SCAN run on TlTaF₈ [Amm2] (remark: doubtful) finished: hole mass (harmonic mean over directions) = 0.896 m_e
r²SCAN run on HfNiGe₂ [Pmn2₁] finished: theoretical band gap = 0.00 eV
HSE06+D3 run on carbon bisulfide [Cmce], -1.6% (001) biaxial strain finished: lattice constant a = 6.528 Å, lattice constant b = 5.483 Å, density = 1.433 g/cm³, mean distance to the nearest neighbour = 1.543 Å, shortest distance from C to its first shell of neighbours = 1.543 Å, longest distance from C to its first shell of neighbours = 1.543 Å; vs experiment: CS2 (Cmce): a = 6.344, b = 5.524, c = 8.997 Å (single crystal, 143 K, single-crystal X-ray diffraction, on the paper's own axes); unstrained CS2 (Cmce): density = 1.554 g/cm³
PBEsol run on Nb₆Pd₃Au [Amm2] finished: volume = 16.6 Å³/atom
r²SCAN run on CuNiO₂ [Pmmm], [010] axis strained uniaxially by +1% finished: density of states within about 0.4 eV of the Fermi level = 0.495 states/eV per atom, energy relative to the unstrained cell = 0.603 meV/atom, uniaxial stress, positive in tension = 1.985 GPa
PBEsol run on Na2MnF4 [Fmmm] finished: energy of formation = -2.40 eV/atom
HSE06 run on SrPdIn [P-62m] finished: energy of formation = -0.73 eV/atom
r²SCAN run on FePd₃Ni₄ [I4/mmm] finished: volume = 12.5 Å³/atom
LDA run on Ta₆CoC₃S₆ [C2/m] (remark: doubtful: it includes the strain energy of another functional's geometry) finished: energy of formation = -1.03 eV/atom
TPSS run on Nb2RuIrO8 [Imm2], +1.5% biaxial strain in the (001) plane finished: net moment = 0.08 μB/atom
LDA run on Mn₂CoPt [Cmmm], in the Mn₂CoNi lattice (remark: doubtful) finished: largest spin moment on one atom = 0.000 μB
vdW-DF-cx run on MgSn₂Se₃ [C2/m], ordered, space group C2/m (remark: doubtful: it includes the strain energy of another functional's geometry) finished: energy relative to the Immm order = -2.929 meV/atom
r²SCAN run on CsCuGeF₆ [P312] (remark: without LO-TO splitting) finished: top optical phonon = 592 cm-1
MACE-MPA-0 (machine-learned potential) run on CdZn₂Te₃ [P3m1] finished: shear modulus (Hill average) = 16.40 GPa, Young's modulus (Hill average) = 43.40 GPa, elastic constant C11 = 66.57 GPa, elastic constant C12 = 29.23 GPa, elastic constant C13 = 24.90 GPa, elastic constant C33 = 76.99 GPa
PBEsol run on Pt₆PbAl [P4/mmm] finished: elastic constant C33 = 301.0 GPa, elastic constant C44 = 76.56 GPa, Poisson's ratio (Hill average) = 0.357, longitudinal speed of sound in a polycrystal = 4.127 km/s, transverse speed of sound in a polycrystal = 1.946 km/s, elastic Debye temperature = 260.4 K
HSE06 run on PdCo₂Pt₅Ni₂ [P2/m] finished: net moment = 0.93 μB/atom
v2-sregTM run on Ru₅NiCu₄ [P3m1] finished: density of states within about 0.2 eV of the Fermi level = 0.888 states/eV per atom, spin polarisation near the Fermi level = 5.53 %
rev-vdW-DF2 run on Ta₂Ir₅RuGe₄ [I4/mmm] finished: density of states within about 0.4 eV of the Fermi level = 0.447 states/eV per atom
r²SCAN run on ordered In₀.₅Ga₀.₅P [P3m1], +1.5% (0001) biaxial strain finished: volume = 23.5 Å³/atom
PBEsol run on Co2Pd2Ni3 [R3m] finished: net moment = 0.84 μB/atom
r²SCAN+rVV10 run on Fe2Ga2S5 [P-3m1] (remark: not the ground state) finished: net moment = 0.89 μB/atom
r²SCAN run on BeCd₄Te₅ [I4̄] finished: bulk modulus = 44 GPa
LDA run on AgNi [P4/mmm] finished: net moment = 0.15 μB/atom
rev-vdW-DF2 run on SbB₂NAs₂ [Imm2], at 2 GPa finished: density of states within about 0.2 eV of the Fermi level = 0.248 states/eV per atom